Simulation summary

* titanium (P6/mmm, No. 191), (10-11)-oriented surface, 6.8-Å-thick slab: spline MEAM (force field) surface energy 1.61 J/m2; vs lab value: Ti (P63/mmc): mean surface energy = 1.7 J/m²
* Nb5Mo4 (I4/mmm, No. 139), (110)-oriented surface, 13.6-Å-thick slab: HSE03 density of states within about 0.2 eV of the Fermi level 0.741 states/eV per atom
* α-PbO2 (Pbcn), Li substituting for Pb, 1 in 8: HSE06 calculated widest gap near the Fermi level 0.672 eV, calculated gap between filled and empty levels 0.672 eV, net spin moment of the cell 3 μB, largest spin moment on one atom 0.870 μB; vs lab value: undoped PbO2 (β, P42/mnm): optical gap = 1.7 eV
* Sr2CdPAs (Cmc21): PBEsol volume 27.0 Å³/atom
* ScPd12Sn3 (P4/mmm), neutral Sc-on-Pd antisite (site 3 of 5), 32-atom cell, from the pure elements: r2SCAN formation energy -0.49 eV
* Rb2LiRhH6 (P-3m1, No. 164), (11-20)-oriented surface, 5.9-Å-thick slab: PBEsol electron affinity 1.33 eV
* CaMnRuSi2 (I-4m2, No. 119), (100)-oriented surface, 4.0-Å-thick slab: PBEsol net magnetic moment 0.73 μB/atom
* Ag2Cu (P4/nmm), Pb substituting for Ag (13-fold site), 1 in 16: HSE06 density of states within about 0.4 eV of the Fermi level 0.237 states/eV per atom
* YFeCo3B (P6/mmm), O substituting for B, 1 in 6: r2SCAN lattice constant a 5.049 Å, lattice constant c 6.782 Å, mean distance from the doped site to its 6 nearest neighbours 2.064 Å, change in volume per atom 0.491 %
* dicobalt boride (I4/mcm, No. 140): PBEsol+DMFT largest lasting moment of a d shell in the paramagnet 0.429 μB, largest instantaneous moment of a d shell 1.483 μB
* Mg4RhNi (I422, No. 97), (100)-oriented surface, 6.2-Å-thick slab: r²SCAN+rVV10 surface energy 1.60 J/m2
* ilmenite-type sodium manganese trichloride, (10-11)-oriented surface, 5.4-Å-thick slab: HSE06 mean distance to the nearest neighbour 2.471 Å, distance between the film's outermost nuclei 4.478 Å, shortest distance between two atoms 2.358 Å
* ordered Hf0.8Ti0.2S2 (P-3m1, No. 164), Sb at the Ti position, 1 in every 4 substituted: vdW-DF-cx (remark: doubtful: the moment doesn't fit the electron count, so bands are partly filled on this k-mesh) net spin moment of the cell 0.554 μB, largest spin moment on one atom 0.069 μB
* TaNbPd (P4/nmm, No. 129), neutral Nb vacancy, 24-atom supercell, elemental reference states: r2SCAN formation energy 3.34 eV
* VMoP2 (P-3m1, No. 164): PBEsol lowest optical phonon at the zone centre (negative if imaginary) 227.7 cm⁻¹
* InAl3P2Sb2 (R3m, No. 160), (11-20)-oriented surface, 4.2-Å-thick slab: HSE06 ionization energy 5.87 eV
* SnS2 (I41/amd), Ir substituting for Sn, 1 in 8: AM05 (remark: doubtful) net spin moment of the cell 0.327 μB, largest spin moment on one atom 0.098 μB
* Fe2MnGeN (I4/mcm, No. 140): PBEsol (remark: not the ground state; without LO-TO splitting) highest zone-center phonon frequency 717 cm-1
* MgCuP (P4/nmm, No. 129), (001)-oriented surface, 6.1-Å-thick slab: HSE06 calculated band gap 0.85 eV
* PbSnSe2 (P4/nmm, No. 129): PBEsol formation energy -0.49 eV/atom
* Sc4Te4Se (C2/m), (110) surface, 15.1 Å film: r2SCAN work function 3.70 eV
* MgCr2O4 (Cmcm), S substituting for O (next to 3 Cr and 2 Mg), 1 in 24: r2SCAN (remark: not the ground state) calculated widest gap near the Fermi level 1.595 eV, calculated gap between filled and empty levels 1.595 eV; vs lab value: MgCr2O4 (Fd-3m): band gap = 2.98 eV (nanostructure)
* Sc2Pt3Sn (P-3m1), (10-10) surface, 8.0 Å film: vdW-DF3-opt2 density of states within about 0.2 eV of the Fermi level 0.574 states/eV per atom
* Ta6WMo (I4/mmm), (100) surface, 6.9 Å film: r²SCAN+SOC work function 4.82 eV
* V4SbSe8 (F-43m): r2SCAN density of states within about 0.4 eV of the Fermi level 0.460 states/eV per atom, spin polarisation near the Fermi level 76.66 %, largest spin moment on one atom 1.950 μB
* La2GeI2 (R-3m, No. 166), two-dimensional crystal, 3 layers thick: PBEsol+D3(BJ) ionization energy 4.74 eV
* K2OsO2Cl4 (I4/mmm, No. 139), (101)-oriented surface, 10.8-Å-thick slab: PBEsol surface energy 0.06 J/m2
* SnZnO2 (P-1, No. 2), neutral Sn vacancy (4-fold site), 32 atoms/cell: HISS calculated widest gap near the Fermi level 2.088 eV, calculated gap between filled and empty levels 2.088 eV
* ScAlGe (P4/nmm): PET-MAD-S 1.6 (machine-learned potential) lowest optical phonon at the zone centre (negative if imaginary) 82.87 cm⁻¹
* Rb2CuAuBr6 (I4/mmm, No. 139): PBEsol mean electron effective mass 0.21 m_e
* PdNiF6 (R-3, No. 148), (11-20)-oriented surface, 12.3-Å-thick slab: PBEsol net magnetic moment 0.25 μB/atom
* Ag2Cu5 (R-3m, No. 166): r²SCAN+SOC calculated band gap 0.00 eV